Computed values

1. C2GeSc3 in P63/mmc, -2.25% biaxial strain parallel to (11-20): MACE-MPA-0 (machine-learned potential) volume 15 Å³ per atom
2. MnNi4Pd3 in I4/mmm: r2SCAN meta-GGA volume 13 Å³ per atom
3. MoB in I41/amd, at 4 GPa: SCAN+rVV10 volume 10 Å³ per atom [lab value: MoB (I41/amd) at ambient pressure: volume 10.23 Å³/atom (diffraction)]
4. AlPO4 in P21: DFT (PBEsol) volume 16 Å³ per atom [lab value: AlPO4 (P3221): volume 12.88 Å³/atom (298 K, diffraction)]
5. Pd7Ta6 in R-3m: r2SCAN meta-GGA volume 16 Å³ per atom
6. TiRh4Zn2Ge in P4/mmm: DFT (PBEsol) volume 13 Å³ per atom
7. BaO6PbV2 in P4/mmm: DFT (PBEsol) (remark: doubtful) volume 12 Å³ per atom
8. BaCaO6Ti2 in Amm2: rigid-ion Morse (force field) (remark: doubtful) volume 12 Å³ per atom
9. massicot (OPb), uniaxial strain ∥ [001]: -0.8%: r2SCAN+D3(BJ) volume 19 Å³ per atom [lab value: unstrained OPb (Pbcm): volume 19.22 Å³/atom (diffraction)]
10. BiLiO6Sc2 in R3, -0.75% biaxial strain parallel to (0001): HSE06 hybrid DFT volume 12 Å³ per atom
11. AgAu2Cu2In in P3m1: SevenNet-0 (machine-learned potential) volume 17 Å³ per atom
12. AlFe14Sn in Cmmm, -2% biaxial strain parallel to (010): DFT (PBEsol) volume 11 Å³ per atom
13. BiNbO4 in Cmc21, +0.75% biaxial strain in the (001) plane: HSE06 hybrid DFT volume 14 Å³ per atom [lab value: unstrained BiNbO4 (P-1): volume 13.55 Å³/atom (diffraction)]
14. CsNaHgBi in R3m: DFT (PBEsol) volume 40 Å³ per atom
15. Ir8Ni in I4/mmm, uniaxial strain ∥ [100]: -0.75%: r2SCAN meta-GGA volume 14 Å³ per atom
16. Ni6CoSi7 in P4/mmm: PET-OMat-S (machine-learned potential) volume 11 Å³ per atom
17. AsPt2Sr in I-42d: HSE06 hybrid DFT volume 27 Å³ per atom
18. CrRh in Pmma: r2SCAN meta-GGA volume 13 Å³ per atom
19. Ge2Hf3Ni3Si in P-62m: r2SCAN meta-GGA volume 15 Å³ per atom
20. Sn3U in P4/mmm, +1.5% biaxial strain parallel to (110): DFT (PBEsol) volume 24 Å³ per atom [lab value: unstrained Sn3U (Pm-3m): volume 24.49 Å³/atom (diffraction)]
21. rock-salt KCl in Fm-3m: r2SCAN meta-GGA volume 31 Å³ per atom [lab value: volume 31.08 Å³/atom (298 K, diffraction)]
22. MnPd11 in Immm, -1.6% biaxial strain in the (001) plane: DFT (PBEsol) (remark: not the ground state) volume 14 Å³ per atom
23. Al2LaO6Y in Imm2, uniaxial strain ∥ [100]: +0.8%: DFT (PBEsol) volume 11 Å³ per atom
24. AlCo5 in P-62m, +1% biaxial strain parallel to (0001): PET-OMat-S (machine-learned potential) volume 11 Å³ per atom
25. MgZn3Te4 in P3m1: vdW-DF-cx volume 31 Å³ per atom
26. FeB-type HfSi: r2SCAN meta-GGA volume 17 Å³ per atom [lab value: volume 16.97 Å³/atom (diffraction)]
27. FeV10 in C2/m: r2SCAN meta-GGA volume 13 Å³ per atom
28. C14H24Ge2 in C2/m, at 1 GPa: rVV10 (remark: doubtful: the cell isn't fully relaxed) volume 9 Å³ per atom
29. CKNO in R3m: HSE06 hybrid DFT volume 20 Å³ per atom
30. Hf4N3 in R-3m, +1.5% biaxial strain in the (0001) plane: r2SCAN meta-GGA volume 13 Å³ per atom
31. Co3Si5W in I-4m2, +1.6% biaxial strain parallel to (001): r2SCAN meta-GGA volume 13 Å³ per atom
32. CuFe2O8Sr3 in Pmmm: r2SCAN meta-GGA volume 12 Å³ per atom